Computed values

Compound; Symmetry; Case; Functional; Remark; Result; measured
cubic ruthenium diselenide; -; -; DFT (r2SCAN); -; volume 17.7 Å³ per atom; volume = 17.42 Å³/atom (diffraction)
TlAgGeBr6; P312; -; hybrid DFT (HSE06); -; mean electron effective mass 0.98 electron masses; -
MoWGe2Si2; Cm; -; SevenNet-0 (machine-learned potential); -; "shear modulus (Hill average) 49.26 GPa; Young's modulus (Hill average) 135.6 GPa; Poisson's ratio (Hill average) 0.376; longitudinal speed of sound in a polycrystal 5.207 km/s; transverse speed of sound in a polycrystal 2.320 km/s; elastic Debye temperature 319.2 K"; -
SnBe2GeAs4; I-4; under biaxial strain of -1% in the (001) plane; hybrid DFT (HSE06); -; lowest optical phonon at the zone centre (negative if imaginary) 92.38 cm⁻¹; -
zincblende cadmium(II) selenide; F-43m; under biaxial strain of +3% in the (111) plane; SevenNet-0 (machine-learned potential); -; volume 30.9 Å³ per atom; unstrained CdSe (P63mc): volume = 28.05 Å³/atom (diffraction)
Ta2FeMo2Ni; C2/m; -; DFT (PBEsol); -; "longitudinal speed of sound in a polycrystal 5.462 km/s; transverse speed of sound in a polycrystal 2.741 km/s; elastic Debye temperature 375.5 K"; -
Mg4GeS5; I4; -; PET-MAD-S 1.6 (machine-learned potential); -; volume 18.4 Å³ per atom; -
Cr3Rb3Se5S; Cm; -; DFT (PBEsol); -; bulk modulus 50 GPa; -
Sn3Pb3S4Se2; P3m1; -; PET-OMat-S (machine-learned potential); -; volume 27.0 Å³ per atom; -
intermetallic Ir3Zn; Cmmm; -; hybrid DFT (HSE06); -; lowest optical phonon at the zone centre (negative if imaginary) 43.10 cm⁻¹; -
barium cadmium oxide (BaCd2O3); Immm; -; DFT (LDA); -; volume 14.7 Å³ per atom; -
intermetallic TiVNb6; P4/mmm; -; DFT (PBEsol); without LO-TO splitting; highest zone-center phonon frequency 231 cm⁻¹; -
Si2TeS3; C2; -; DFT (PBEsol); -; volume 24.8 Å³ per atom; -
intermetallic W2Al; I4/mmm; -; DFT (r2SCAN); -; lowest optical phonon at the zone centre (negative if imaginary) 146.8 cm⁻¹; -
beryllium lithium vanadium oxide (BeLiVO4); I-4; +2.25% biaxial strain parallel to (100), zero out-of-plane strain; r2SCAN+D3(BJ)-ATM; -; "mean electronic relative permittivity 3.282; long-wavelength refractive index (mean over directions) 1.812"; -
intermetallic ScIrCoAl; F-43m; -; PET-OMat-S (machine-learned potential); -; volume 14.4 Å³ per atom; -